| crystal | symmetry | system | experiment | method | remark | result |
|---|---|---|---|---|---|---|
| Ga2SiO5 | Pnnm | - | - | optB86b-vdW | - | ρ$_{calc}$ 4.33 g/cm3; energy above the lowest-energy combination of other phases 28 meV atom⁻¹ |
| BiZnReO$_7$ | P$\bar{3}$ | - | - | r2SCAN+rVV10 | - | magnetic moment 0.00 μ_B/atom |
| Cd4ZnSe5 | R3m | - | - | HSE06 | - | theoretical minimum direct band gap 1.57 eV; theoretical band gap in the presence of spin-orbit coupling 1.43 eV |
| Be$_2$NiAl$_2$GeO$_8$ | Pmc2$_1$ | - | - | r2SCAN+U | - | ρ$_{calc}$ 4.59 g/cm3; energy above the lowest-energy combination of other phases 19 meV atom⁻¹ |
| Hf$_2$RhPdSnAs (11$\bar{2}$3) | R3m | - | - | r2SCAN | may be polar | surface energy 1.87 J/m² |
| Pt$_2$Ta$_4$N$_3$ | P6$_3$/mmc | - | - | PBEsol | - | incompressibility 304 GPa |
| BaNi$_2$P$_4$ | Cccm | - | - | r2SCAN | - | cell volume per atom 17.5 Å^3/atom |
| BaSr$_3$Be$_4$F$_{16}$ | P$\bar{4}$ | - | - | r2SCAN | - | incompressibility 78 GPa |
| Co$_2$Al$_3$Te$_8$ | P$\bar{3}$m1 | scheme: MBD-FI, parts: layers | - | HSE06+MBD-FI (on r2SCAN+rVV10's structures, with its gain from restacking) | - | exfoliation energy E$_{exf}$ from HSE06 with the MBD-FI dispersion correction 17.2 meV Å⁻² |
| Th$_2$Pt$_2$PbSn | P$\bar{4}$m2 | - | - | r2SCAN+rVV10 | - | incompressibility 118 GPa |
| Lu$_7$Pt$_{16}$Cu$_8$Al | P4/mmm | - | - | r2SCAN | - | G 71 GPa; tensile modulus 188 GPa |
| Mg13Al2O16 | C2/m | (20-3) surface | - | r2SCAN | may be polar | surface energy 1.63 J/m² |
| Mg3RuW4O16 | P-1 | - | - | r2SCAN+U | - | incompressibility 162 GPa |
| BiNbO4 | C2/c | - | BiNbO4 (phase not stated): band gap 3.5 eV | r2SCAN | - | theoretical band gap 2.95 eV |
| Ir$_3$Pt$_{19}$Cu$_2$Si$_{12}$ (113) | P$\bar{4}$2m | - | - | RPBE | - | ΔE_C (RPBE) 3.07 eV |
| Pd$_6$Au$_3$In | R$\bar{3}$m | - | - | r2SCAN | - | ρ$_{calc}$ 13.87 g/cm3; energy above the lowest-energy combination of other phases 30 meV atom⁻¹; E$_{coh}$ per atom 3.96 eV/atom; total density of states (TDOS) at E$_F$ 0.69 per eV per atom |
| Mg3Sn3O6N2 | R-3m | - | - | HSE06 | - | theoretical minimum direct band gap 3.51 eV; theoretical band gap in the presence of spin-orbit coupling 3.51 eV; ρ$_{calc}$ 5.43 g/cm3; energy above the lowest-energy combination of other phases 88 meV atom⁻¹ |
| LiCuAl | P-3m1 | (0001) surface | - | r2SCAN | - | work function φ 2.75 eV |
| KV$_2$O$_5$ | C2/m | - | - | r2SCAN | - | theoretical band gap 0.91 eV |
| LaMgPd | P$\bar{6}$2m | - | - | r2SCAN+rVV10 | - | G 22 GPa; tensile modulus 59 GPa |
| CdCl2 | P-3m1 | (0001) surface | - | r2SCAN+rVV10 | - | surface energy 0.10 J/m² |
| Ni5Cu8Te2 | Amm2 | - | - | r2SCAN | the magnetic order is undecided | magnetic moment 0.02 μ_B/atom |
| Al6AsP5 | Cm | - | - | r2SCAN+rVV10 | - | cell volume per atom 20.8 Å^3/atom |
| tetragonal Ba2YCu3O6 | P4/mmm | - | density 6.19 g/cm³ (tetragonal oxygen-defect perovskite, single crystal, X-ray density from cell, single-crystal X-ray diffraction) | r2SCAN | - | ρ$_{calc}$ 6.42 g/cm3; energy above the lowest-energy combination of other phases 73 meV atom⁻¹; E$_{coh}$ per atom 5.13 eV/atom; total density of states (TDOS) at E$_F$ 0.15 per eV per atom |
| Y2ZrO5 | Pnma | - | - | HSE06 | - | theoretical band gap 5.19 eV |
| Fe5SiN6 | C2 | - | - | r2SCAN | the magnetic order is undecided | magnetic moment 0.33 μ_B/atom |
| Na$_2$PdC$_2$ | P$\bar{3}$m1 | - | - | r2SCAN+rVV10 | - | incompressibility 51 GPa |
| ZrSn$_2$Se$_4$ | Pnma | - | - | rev-vdW-DF2 | - | cell volume per atom 26.8 Å^3/atom |
| Cs3Mn2Se4 | Cmcm | - | - | r2SCAN+rVV10 | - | ρ$_{calc}$ 4.27 g/cm3; energy above the lowest-energy combination of other phases 91 meV atom⁻¹; E$_{coh}$ per atom 3.38 eV/atom |
| HfZrO$_2$Se$_2$ | P2$_1$ | N-on-O substitution | - | the study of a defect (r2SCAN, against HSE06's band edges) | - | defect formation enthalpy at mid-gap E$_F$ under the growth conditions most favourable to the defect 0.34 eV |
| Ba$_9$Sn$_{11}$O$_{30}$ | P1 | - | - | HSE06 | - | theoretical band gap in the presence of spin-orbit coupling 1.95 eV |
| Sr$_2$GaSbO$_6$ | I4/m | - | band gap 3.52 eV (powder, 295 K, diffuse reflectance) | HSEsol | - | theoretical band gap 3.54 eV |